- HSi3, 2D sheet, outermost H replaced by Br: HSE06 hybrid DFT calculated min. direct gap 2.333 eV
- cubic aluminium phosphide, (110) slab, film 9.7 angstroms in thickness: r2SCAN meta-GGA calculated min. direct gap 1.575 eV; vs experiment: bulk AlP (cubic, F-43m): smallest direct gap 3.6 eV (4.2 K, at Γ point)
- ordered InP0.5As0.5 (space group R3m): r2SCAN meta-GGA calculated min. direct gap 0.505 eV
- SeTeW (space group P-3m1), 2D sheet, 1-layer-thick film: HSE06@PBE calculated min. direct gap 1.827 eV
- Ge2Si3Sn (space group Imm2), (100) slab, 8.0 Å thick hydrogen-passivated film: HSE06 hybrid DFT calculated min. direct gap 1.561 eV
- As2Se3 (space group C2/m), sheet, 2 layers: SCAN calculated min. direct gap 0.951 eV; vs experiment: bulk As2Se3 (phase not stated): smallest direct gap 2.0 eV (single crystal, 300 K, optical absorption)
- 1T-hafnium diselenide, 2D sheet, 2L: HSE06 hybrid DFT calculated min. direct gap 2.200 eV; vs experiment: bulk HfSe2 (1T, P-3m1): smallest direct gap 2.02 eV (reflectivity)
- ordered SrHf0.5Zr0.5O3 (space group I4/m), (100) slab, film 8.6 angstroms in thickness: HSE06@PBE calculated min. direct gap 5.289 eV
- zinc-blende titanium monocarbide: HSE06 hybrid DFT calculated min. direct gap 1.099 eV
- SbScSe2Te (space group R3m): PBE+D3(BJ) calculated min. direct gap 1.172 eV
- GeO6Se2 (space group P21/c), (010) slab, film 7.0 angstroms in thickness: HSE06@PBE calculated min. direct gap 5.018 eV; vs experiment: bulk GeO6Se2 (P21/c): band gap 5.27 eV (powder, optical diffuse reflectance)
- silicon disulfide, (110) slab, with a thickness of about 14 Å: r2SCAN meta-GGA calculated min. direct gap 2.839 eV
- hexagonal cadmium(II) sulfide, (11-20) slab, film 4.1 angstroms in thickness: HSE06@PBE calculated min. direct gap 3.289 eV; vs experiment: bulk CdS (P63mc): band gap 2.4 eV (bulk)
- ordered In0.2Ga0.2Al0.6As (space group R3m), (11-20) slab, film 8.2 angstroms in thickness: HSE06 hybrid DFT calculated min. direct gap 2.080 eV
- ilmenite-type LN: DFT (PBE) calculated min. direct gap 3.964 eV; vs experiment: LiNbO3 (R3c): smallest direct gap 4.0 eV (single crystal, 298 K, direct transition)
- molybdenum sulfide selenide (space group P-3m1), 2D sheet, 2L: rSCAN calculated min. direct gap 1.691 eV
- rhombohedral perovskite lanthanum aluminum oxide, (11-20) slab, film 10.7 angstroms in thickness: PBE+D3 calculated min. direct gap 3.745 eV; vs experiment: bulk LaAlO3 (R-3c): band gap 5.6 eV (single crystal, optical measurement)
- ordered CsK0.5Rb0.5S3 (space group Cm), (010) slab, film 7.6 angstroms in thickness: DFT (PBEsol) calculated min. direct gap 1.669 eV
- GaAl3As4 (space group R3m), (11-20) surface, 8.0 Å film: PBE+D3 calculated min. direct gap 1.480 eV; vs experiment: bulk Ga0.25Al0.75As (alloy, F-43m): smallest direct gap 2.42 eV (300 K, Schottky barrier photoresponse)
- ordered Mg0.5Zn0.5O (space group R-3m), (10-10) slab, film 5.2 angstroms in thickness: HSE06@PBE calculated min. direct gap 2.271 eV; vs experiment: Mg0.5Zn0.5O (alloy, P63mc): band gap 4.5 eV (film)
- BaAg2SnS4 (space group I222), (001) surface, 12.5 Å film: HSE06@PBE calculated min. direct gap 1.870 eV
- CaPbF4 (space group P21/m): HSE06@PBE calculated min. direct gap 6.476 eV
- CuPt-ordered GaP0.5As0.5, (11-20) slab, film 3.9 angstroms in thickness: PBE0@PBE calculated min. direct gap 3.329 eV; vs experiment: GaP0.5As0.5 (alloy, F-43m): smallest direct gap 2.04 eV (polycrystal, 1e+17 carriers per cm³, 300 K, electroreflectance)
- ordered In0.4Ga0.6P (space group R3m), (11-20) slab, film 5.9 angstroms in thickness: DFT-LDA calculated min. direct gap 0.602 eV; vs experiment: In0.4Ga0.6P (alloy, F-43m): optical gap 1.85 eV (approximate, 3.5-4 nm film made by ion implantation on GaP(111), optical absorption)
- InGaSe2 (space group P63mc), sheet, 1 layer: HSE06@PBE calculated min. direct gap 2.429 eV
- BO4Sb (space group I41/amd), (110) slab, film 6.7 angstroms in thickness: DFT (PBEsol) calculated min. direct gap 1.468 eV
- zinc-blende gallium(III) arsenide (space group F-43m), (110) slab, film 4.1 angstroms in thickness: MS2 calculated min. direct gap 1.912 eV; vs experiment: bulk GaAs (zincblende, F-43m): band gap 1.42 eV (300 K, spectroscopic ellipsometry)
- CdHgZn2S4 (space group Cm), (010) surface, 5.9 Å film: HSE06@PBE calculated min. direct gap 3.022 eV
- brookite TiO2 (space group Pbca), (010) surface, 13.9 Å film: r2SCAN meta-GGA calculated min. direct gap 2.619 eV; vs experiment: bulk TiO2 (brookite, Pbca): band gap 3.2 eV (direct)
- AsClGe3S2Sn (space group Pm): rev-vdW-DF2 calculated min. direct gap 0.636 eV
- zinc-blende CdTe (space group F-43m), (110) surface, 13.8 Å film: DFT (PBEsol) calculated min. direct gap 1.222 eV; vs experiment: bulk CdTe (F-43m): band gap 1.49 eV (300 K)
- 2H-silicon carbide, (10-10) slab, 10.7 Å thick hydrogen-passivated film: HSE06@PBE calculated min. direct gap 4.079 eV; vs experiment: bulk SiC (cubic, F-43m): smallest direct gap 6.0 eV (300 K)